W₈TaSn₇O₃₂ in P1 / HSE06 / calculated energy band gap 0.00 eV
ZrSbH in P-6m2 / r2SCAN / formation energy -0.75 eV/atom
InCu₄Mn in P6₃mc / r2SCAN / density 8.55 g/cc / energy relative to competing phases -11 meV per atom / cohesive energy Ec 3.60 eV/atom / total density of states (TDOS) at EF 0.27 per eV per atom
Sn₈RhGe₇F₄₈ in Fmmm / r²SCAN0 / calculated energy band gap 2.54 eV
Sn₂Pd₅ in Ibam, compare: mixture / LDA / volume V calculated within the local density approximation (LDA) 15.97 Å3/atom / E_f (LDA) -0.522 eV/atom
Rh₃Ca₂P₃ in Immm / r2SCAN / density 5.95 g/cc / energy relative to competing phases 42 meV per atom / cohesive energy Ec 4.92 eV/atom / total density of states (TDOS) at EF 0.31 per eV per atom
Mg₅BaSb₄ in P-3m1 / r²SCAN+rVV10 / cell volume per atom 29.0 Å3/atom
Ga₂RuLa in Pnma / r²SCAN+rVV10 / magnetic moment per atom 0.00 μ_B/atom
OsCd₃Hg₈Te₈S₄ in Cm / r²SCAN+rVV10 / cell volume per atom 30.4 Å3/atom
Pt₃B in P6₃22 / r2SCAN / density 18.13 g/cc / energy relative to competing phases 51 meV per atom / cohesive energy Ec 5.99 eV/atom / total density of states (TDOS) at EF 0.32 per eV per atom
thiospinel Cr₂MgS₄ / r²SCAN+rVV10 / modulus of elasticity in shear 35 GPa / tensile modulus 93 GPa
Ni₂ZrSi₂ in I4/mmm / r2SCAN / cell volume per atom 13.6 Å3/atom; vs experiment: volume = 13.61 Å³/atom (diffraction)
Al₃IrTi₂ in P6₃/mmc / r2SCAN / maximum local moment m_max 0.91 μ_B / saturation magnetization 0.29 T / absolute spin polarisation at the Fermi level 30 % / lowest energy among non-FM spin configurations, referenced to FM 24 meV per magnetic atom
Ir₂AgS₄ (110) in Fd-3m / r2SCAN / surface energy 0.96 J/m2
GdNaBr₄ (010) in P2/c / r²SCAN+rVV10 / energy of adsorption of CO using the density functional chosen for this attempt -0.322 eV / bond length of adsorbed CO 1.123 angstrom
CdIn4Sb4Se in Cm, (510) surface / r²SCAN+rVV10 / surface energy 0.52 J/m2